According to SCAN+rVV10, CsRbZn2SbP (space group P-3m1) (2 + 2 superlattice) (remark: doubtful: it includes the strain energy of another functional's geometry) has a formation energy of -0.41 eV atom⁻¹. At the MACE-MPA-0 (machine-learned potential) level, Ti2Ni3 (space group I4/mmm) shows a bulk modulus B0 of 134 GPa. At the HSE06 level, Ta3Nb3Zn2 (space group R32) (1 + 1 superlattice) shows a DOS within ~0.4 eV of EF of 0.897 states/eV per atom. According to LDA, Ta2Pd (space group P4/nmm) has a DOS within ~0.4 eV of EF of 0.805 states/eV per atom. At the PBEsol+DMFT level, NbRuCoAl (space group F-43m) shows a maximum PM-phase persistent d-shell moment of 0.613 Bohr magnetons, a maximum instantaneous local moment of a d shell of 1.684 Bohr magnetons and a m*/m_band of 1.823. According to PET-OMat-S (machine-learned potential), Rb2Pt3Se2S2 (space group Fmm2) (1 + 1 superlattice) has a G_Hill of 4.32 GPa, a modulus of elasticity (Hill average) of 12.06 GPa, a highest zone-center phonon frequency of the computed cell of 328.6 cm-1, a νH of 0.395, a speed of sound (longitudinal, polycrystalline) of 1.958 km/s and a vt (polycrystal) of 0.816 km/s. According to HSE06, BaSrFe2Co2P4 (space group C222) (1 + 1 superlattice) has a formation energy of -0.52 eV atom⁻¹. According to r2SCAN, ScInO3 (space group R3c) has a calculated band gap Eg of 3.46 eV. At the PBEsol level, CoNi3Se2S2 (space group Cmm2) (1 + 1 superlattice) shows a bulk modulus B0 of 56 GPa. According to PBEsol+DMFT, Sc2Ti2GaGe (space group P4mm) (1 + 1 superlattice) has a maximum PM-phase persistent d-shell moment of 0.357 Bohr magnetons, a maximum instantaneous local moment of a d shell of 1.674 Bohr magnetons and a m*/m_band of 1.264. According to PBEsol, Zr2WAu (space group P4/mmm) has an atomic volume of 18.8 A^3/atom. According to HSE06, Y2GaSn2 (space group Immm) has a calculated band gap Eg of 0.00 eV. According to PET-OMAD-S (machine-learned potential), ZrTaC2 (space group P-3m1) (3 + 3 superlattice) has a G_Hill of 168.9 GPa, a modulus of elasticity (Hill average) of 416.1 GPa, a νH of 0.232, a speed of sound (longitudinal, polycrystalline) of 6.798 km/s, a vt (polycrystal) of 4.018 km/s and an elastic Debye temperature θD of 582.9 K. According to r2SCAN, Sr3Pb3Sn2O2 (space group R-3m) (1 + 1 superlattice) has a ρ of 7.239 g/cc, a mean nearest-neighbour distance of 2.739 Å, a length of lattice vector a of 7.238 Å, a unit-cell parameter c of 17.50 Å, an average distance d_avg from Sr to the 2 nearest atoms of 2.453 Å and an average distance d_avg from Pb to the 2 nearest atoms of 2.651 Å. At the vdW-DF-cx level, LaYRh2In4 (space group C2/m) (2 + 2 superlattice) (remark: doubtful: it includes the strain energy of another functional's geometry) shows a formation energy of -0.62 eV atom⁻¹. According to r2SCAN, Ba2LiCuAs2 (space group Amm2) (2 + 2 superlattice) has a ρ of 4.496 g/cc, a mean nearest-neighbour distance of 2.657 Å, a length of lattice vector a of 9.830 Å, a unit-cell parameter b of 4.890 Å, a unit-cell parameter c of 15.21 Å and an average distance d_avg from Cu to the 4 nearest atoms of 2.367 Å. As measured, LaAuO3 (Pbcm) has a volume of 15.02 Å³/atom (diffraction). At the PBEsol level, LaAuO3 (space group Ama2) shows an atomic volume of 14.8 A^3/atom. According to RPA@r²SCAN, TiRhCu4 (space group F-43m) has a formation energy of -0.16 eV atom⁻¹. At the Stillinger-Weber (force field) level, Zn2Cd2SSeTe2 (space group C2) (1 + 1 superlattice) shows a G_Hill of 29.26 GPa, a modulus of elasticity (Hill average) of 75.91 GPa, a highest zone-center phonon frequency of the computed cell of 408.0 cm-1, a νH of 0.297, a speed of sound (longitudinal, polycrystalline) of 4.293 km/s and a vt (polycrystal) of 2.307 km/s. According to SevenNet-l3i5 (machine-learned potential), tetragonal TiIr has a formation energy of -0.87 eV atom⁻¹. According to PBEsol, Hf2Cu2SnSiP2 (space group P-4m2) has a calculated band gap Eg of 0.00 eV. According to r2SCAN, AgCuAuI2Br2 (space group C2) (1 + 1 superlattice) has a formation energy of -0.33 eV atom⁻¹. At the PET-MAD-S 1.6 (machine-learned potential) level, Hf6Ge2N (space group P-31m) shows an elastic constant C44 of 56.42 GPa, a highest zone-center phonon frequency of the computed cell of 414.0 cm-1, a νH of 0.320, a speed of sound (longitudinal, polycrystalline) of 3.953 km/s, a vt (polycrystal) of 2.036 km/s and an elastic Debye temperature θD of 251.8 K. According to PBEsol+DMFT, MoTaO4 (space group P2/m) has a maximum PM-phase persistent d-shell moment of 2.693 Bohr magnetons and a maximum instantaneous local moment of a d shell of 2.885 Bohr magnetons.